## soda ash (space group C2/m, No. 12), -1.5% biaxial strain in the (001) plane
GGA-PBE results
volume: 11.8 Å³ per atom
experimental value: unstrained Na2CO3 (C2/m): volume 11.52 Å³/atom (diffraction)

## GePdPtSi (space group Pmn21, No. 31)
DFT-LDA results
volume: 15.1 Å³ per atom

## 1T-titanium diselenide, at 3 GPa
GFN1-xTB (tight binding) results
remark: doubtful: it relaxed to a cell whose proportions differ from the given one's by over 8%
volume: 18.5 Å³ per atom
experimental value: TiSe2 (P-3m1) at ambient pressure: volume 21.80 Å³/atom (diffraction)

## HfCoGe2Si2 (space group C2), at 5 GPa
GGA-PBEsol results
volume: 14.3 Å³ per atom

## Hf2Si4TiV (space group Pm, No. 6)
GGA-PBEsol results
volume: 15.3 Å³ per atom

## SnSSe (space group P63mc), +1.6% biaxial strain in the (0001) plane
PBE+D3(BJ) results
volume: 24.3 Å³ per atom

## hexagonal InNi2
PET-MAD-S 1.6 (machine-learned potential) results
volume: 13.6 Å³ per atom
experimental value: volume 13.56 Å³/atom (diffraction)

## AlC6Ta5 (space group Pmmm, No. 47)
PET-MAD-S 1.6 (machine-learned potential) results
volume: 10.9 Å³ per atom

## AgIn2Ni3 (space group P-6m2, No. 187)
GGA-PBEsol results
volume: 16.3 Å³ per atom

## AlNb8Ni2Si (space group P422, No. 89)
PET-OMat-S (machine-learned potential) results
volume: 16.5 Å³ per atom

## LaSb2 (space group Cmce), +1.2% biaxial strain in the (001) plane
PET-OMat-S (machine-learned potential) results
volume: 31.3 Å³ per atom

## monoclinic zirconium dioxide (space group P21/c, No. 14), +2.4% uniaxial strain along [100]
GGA-PBEsol results
volume: 11.8 Å³ per atom
experimental value: unstrained ZrO2 (P21/c): volume 11.88 Å³/atom (diffraction)

## GaSb2 (space group Pa-3, No. 205)
DFT-LDA results
volume: 24.9 Å³ per atom

## Fe5Ni (space group Cmmm), -1.5% biaxial strain in the (001) plane
PET-OMat-S (machine-learned potential) results
volume: 11.3 Å³ per atom

## ordered InAs0.5Sb0.5 (space group P-4m2, No. 115)
GGA-PBE results
volume: 33.0 Å³ per atom

## Ca2ZnO2Cl2 (space group I4/mmm), at 15 GPa
PET-OMAD-S (machine-learned potential) results
volume: 13.8 Å³ per atom

## FeB-type titanium monosilicide, +0.75% uniaxial strain along [001]
PET-MAD-S 1.6 (machine-learned potential) results
volume: 14.9 Å³ per atom

## ScGaO3 (space group R32), at 4 GPa
PBEsol+D3(BJ) results
volume: 10.3 Å³ per atom

## WMoO6 (space group P21)
GGA-PBEsol results
volume: 13.9 Å³ per atom

## Sr2ZrTiO6 (space group P4/mbm)
MACE-MPA-0 (machine-learned potential) results
volume: 13.3 Å³ per atom

## BC2Li2 (space group I4/mmm, No. 139)
GGA-PBEsol results
volume: 9.6 Å³ per atom

## Co3Fe3Pt2 (space group Pmmm, No. 47)
optB88-vdW results
volume: 12.7 Å³ per atom

## ordered Ga0.5Al0.5P (space group P-4m2, No. 115)
MS2 results
volume: 20.3 Å³ per atom

## ordered AlP0.25Sb0.25As0.5 (space group I-4, No. 82)
PET-OMAD-S (machine-learned potential) results
volume: 23.6 Å³ per atom

## PtNi2 (space group P-3m1)
EAM (force field) results
volume: 12.0 Å³ per atom

## C2HfSi (space group Pmm2, No. 25)
DFT-LDA results
volume: 12.0 Å³ per atom

## WMo (space group Cmmm)
GGA-PBE results
volume: 16.0 Å³ per atom

## rock-salt yttrium monoselenide
PET-MAD-S 1.6 (machine-learned potential) results
volume: 23.9 Å³ per atom
experimental value: volume 23.19 Å³/atom (diffraction)

## yttrium monoiodide (space group P-3m1, No. 164)
vdW-DF-cx results
volume: 34.2 Å³ per atom

## ordered MoSe1.25S0.75 (space group Cm, No. 8), +1% uniaxial strain along [010]
PET-MAD-S 1.6+D3(BJ) (machine-learned potential) results
volume: 19.8 Å³ per atom

## Hf3O8Sn (space group Cmmm, No. 65)
r²SCAN results
volume: 10.7 Å³ per atom

## InN3Sc2 (space group P-3m1, No. 164)
optB86b-vdW results
volume: 11.8 Å³ per atom